Crystal	Space group	Case	Functional	Remark	Result	measured
WSeTe	P-6m2	+1% isotropic strain within the (0001) plane	rev-vdW-DF2	-	average volume per atom 23.3 Å^3/atom	-
ZnNaP	P4/nmm	[001] axis strained uniaxially by +3%	PBEsol	-	a 3.988 Å; lattice parameter c 7.052 Å; D_calc 3.534 g/cm^3; average nearest-neighbour interatomic distance 2.652 Å; shortest P–neighbor distance in the first coordination shell 2.478 Å; longest P bond length in the first coordination shell 2.478 Å	unstrained ZnNaP (P4/nmm): a = 4.066 Å
MgGeNP	P3m1	+2% strain along [11-20], no Poisson relaxation	PBEsol	-	softest optical mode frequency at q = 0 (negative if unstable) 136.0 cm⁻¹; mean high-frequency relative permittivity 8.096; static refractive index n(0) averaged over directions 2.845	-
RuBiO₃	R3m	-	PBE	-	formation energy from the elements -0.83 eV atom⁻¹	-
Ni₂CoRu₂Si₁₀	R3m	pressure: 12 GPa	PBEsol	-	near-Fermi-level density of states (DOS, window half-width ≈ 0.4 eV) 0.306 states/eV per atom	-
MoReSe4	P-6m2	-	rev-vdW-DF2	-	formation energy from the elements -0.38 eV atom⁻¹	-
FeK₆O₄	P6₃mc	-	PBE+U	-	formation energy from the elements -1.35 eV atom⁻¹	-
MoVS2Se2	P3m1	-	PBE	-	near-Fermi-level density of states (DOS, window half-width ≈ 0.2 eV) 0.271 states/eV per atom; spin polarisation of the electronic states near the Fermi level -39.30 %; largest single-site spin moment (m_max) 0.921 Bohr magnetons	-
PtMn₃N	P-4m2	-	PET-OMat-S (machine-learned potential)	doubtful	formation energy from the elements -0.40 eV atom⁻¹	-
VTiHfN₃	I4mm	-	PET-OMat-S (machine-learned potential)	-	average volume per atom 10.2 Å^3/atom	-
HfFe6Ge6	P6/mmm	spins alternating (0001) planes	PBEsol	-	a 4.967 Å; lattice parameter c 7.972 Å; D_calc 9.255 g/cm^3; average nearest-neighbour interatomic distance 2.485 Å	HfFe6Ge6 (P6/mmm): a = 5.059, c = 8.046 Å (powder X-ray diffraction)
In₄PAs₃	I-42m	-	mBJ	-	me* 0.04 m₀	-
GeCuPF	P4/mmm	-	PET-MAD-S 1.6 (machine-learned potential)	-	average volume per atom 14.9 Å^3/atom	-
TiHf2C2N	I4mm	-	MACE-MPA-0 (machine-learned potential)	-	softest optical mode frequency at q = 0 (negative if unstable) 128.4 cm⁻¹	-
corundum-type titanium(III) oxide	R-3c	-	PBE	doubtful	near-Fermi-level density of states (DOS, window half-width ≈ 0.2 eV) 0.401 states/eV per atom	-
Pb2Au	I4/mcm	-	PBE+D3(BJ)	-	near-Fermi-level density of states (DOS, window half-width ≈ 0.2 eV) 0.361 states/eV per atom	-
NbVCN	R3m	-	PET-OMat-S (machine-learned potential)	-	formation energy from the elements -0.73 eV atom⁻¹	-
Ni₃SO₆	R3	-	PET-OMat-S (machine-learned potential)	-	softest optical mode frequency at q = 0 (negative if unstable) 154.2 cm⁻¹	-
GeSn₃S₅Se₃	Pm	-	r2SCANh	-	calculated band-gap energy 1.23 eV	-
SnSi3C4	P3m1	+3% biaxial strain in the (0001) plane	PBEsol	without LO-TO splitting	top zone-centre optical mode 866 cm⁻¹	-
ZrTiO4	Pmn21	-1.5% biaxial strain in the (001) plane, other dimensions held	PBE	-	hole conductivity effective mass (directional harmonic mean) 2.112 m₀; E_strain 8.570 meV atom⁻¹; average in-plane stress (σxx + σyy)/2 (tensile > 0) -7.481 GPa	-
BiSbTe₃	-	nanosheet	r2SCAN	doubtful	IP 5.36 eV	-
L12 Pt3Zn	Pm-3m	-	AM05	doubtful	average electron speed at the Fermi level 4.075 10⁵ m/s	-
orthorhombic barium bromide	Pnma	-	PBEsol	-	a 8.155 Å; length of lattice vector b 4.900 Å; lattice parameter c 9.831 Å; D_calc 5.024 g/cm^3; average nearest-neighbour interatomic distance 3.237 Å; shortest Ba–neighbor distance in the first coordination shell 3.183 Å	a = 8.276, b = 4.956, c = 9.919 Å (quoted from Brackett et al., on the paper's own axes), density = 4781 kg/m³ (297 K)
AlBiSc₂O₆	R3	-	PBEsol0	-	calculated band-gap energy 4.30 eV	-
Cd3Hg2Te5	R3m	-	Stillinger-Weber (force field)	-	average volume per atom 33.9 Å^3/atom	-
Sn3Si7	I-4m2	+1.5% uniaxial strain along [001], other dimensions held	r2SCAN	-	average nearest-neighbour interatomic distance 2.481 Å; shortest Si–neighbor distance in the first coordination shell 2.414 Å; longest Si bond length in the first coordination shell 2.574 Å	-
Mg₄GeSiO₈	P3m1	[0001] axis strained uniaxially by +1.6%	PET-MAD-S 1.6 (machine-learned potential)	-	average volume per atom 10.8 Å^3/atom	-
NbSeSBr2	-	sheet	PBE	-	calculated band-gap energy 1.46 eV	-
Pd₂ThGe₂	I4/mmm	-	PET-OMat-S (machine-learned potential)	-	formation energy from the elements -0.81 eV atom⁻¹	-
Ti₅HfN₆	P-6m2	lattice parameters set to HfZr₅N₆ values	PBEsol	-	near-Fermi-level density of states (DOS, window half-width ≈ 0.4 eV) 0.470 states/eV per atom	-
WC-type hafnium monosulfide	-	-	LAK	-	near-Fermi-level density of states (DOS, window half-width ≈ 0.2 eV) 0.056 states/eV per atom	-